Al1 B1 Ga2 P3 Sb1 (space group P3m1, No. 156), +1.5% biaxial strain in the (0001) plane by HSE06 -> calculated band-gap energy 0.0 eV
B11 TiAu (space group P4/nmm), +2% biaxial strain in the (001) plane, other dimensions held by HSE06 -> calculated band-gap energy 0.0 eV
Ag1 La1 O8 S1 Se1 (space group P3m1, No. 156) by HSE06 -> calculated band-gap energy 4.9 eV
C2 Nb2 Si1 Ta2 (space group R3m, No. 160), +2.4% biaxial strain in the (0001) plane, other dimensions held by GGA-PBEsol -> calculated band-gap energy 0.0 eV
Ge1 P1 Sb2 Sc4 (space group P-3m1, No. 164) by HSE06 -> calculated band-gap energy 0.0 eV
In3 N7 Sc4 (space group I4/mmm, No. 139) by mBEEF -> calculated band-gap energy 1.0 eV
Ag5 La1 Se4 (space group C2/m, No. 12), +1.6% biaxial strain in the (100) plane by SG4 -> calculated band-gap energy 0.0 eV
Al2 As3 In1 (space group Imm2, No. 44), +2% uniaxial strain along [001], other dimensions held by r²SCAN -> calculated band-gap energy 1.4 eV
S2 Sc3 Si1 (space group Immm, No. 71), -0.5% biaxial strain in the (001) plane by r²SCAN+D3(BJ) -> calculated band-gap energy 0.0 eV
Cu1 S2 Sc1 (space group I-42d, No. 122) by r²SCAN -> calculated band-gap energy 1.3 eV [experiment: Cu1 S2 Sc1 (P3m1): band gap 2.05 eV (powder, diffuse reflection spectroscopy)]
Sn2Ge5Se3Te4 (space group Cm), +3% biaxial strain in the (100) plane by GGA-PBEsol (remark: doubtful: the gap is so narrow that the bands may be crossed or inverted) -> calculated band-gap energy 0.1 eV
C1 F1 N1 (space group I4mm, No. 107), at 4 GPa by AM05 -> calculated band-gap energy 6.0 eV
SrMg2Sb2O8 (space group P-3), on the lattice of SrMg2P2O8 by DSH -> calculated band-gap energy 6.6 eV
Ge4 N8 Pb1 Si1 (space group I-4, No. 82) by HSE06 -> calculated band-gap energy 2.5 eV
Co2 Ni2 Pt3 (space group R3m, No. 160) by PBEsol+DMFT -> calculated band-gap energy 0.0 eV
ilmenite-type MgGeO3, +1% uniaxial strain along [0001], other dimensions held by r²SCAN -> calculated band-gap energy 4.7 eV [experiment: unstrained MgGeO3 (Pbca): optical gap 5.68 eV (polycrystal, 295 K, diffuse reflectance)]
Ruddlesden-Popper Ba2ZrO4 (space group I4/mmm) by LDA -> calculated band-gap energy 2.9 eV
Ru (space group Fm-3m) by HSE06 -> calculated band-gap energy 0.0 eV [experiment: Ru (hexagonal, P63/mmc): band gap 0 eV (a metal, no gap)]
Hf1 S8 Sn1 V2 (space group P2/m, No. 10), on the lattice of TiV2SnS8 by optB86b-vdW -> calculated band-gap energy 0.0 eV
Ag1 Au2 Sb1 (space group P4/mmm, No. 123), on the lattice of InAu2Sb by optB88-vdW -> calculated band-gap energy 0.0 eV
CO2 (space group C2/m) by HSE06 -> calculated band-gap energy 8.6 eV
Ag2 Al4 Ir1 Pt1 (space group P4mm, No. 99), +3% uniaxial strain along [100] by WC -> calculated band-gap energy 0.0 eV
Cd2 Hg2 S3 Se1 (space group Pm, No. 6) by PBEsol0 -> calculated band-gap energy 1.4 eV
Ag3 Se4 Te1 (space group C2/m, No. 12) by r²SCAN -> calculated band-gap energy 0.0 eV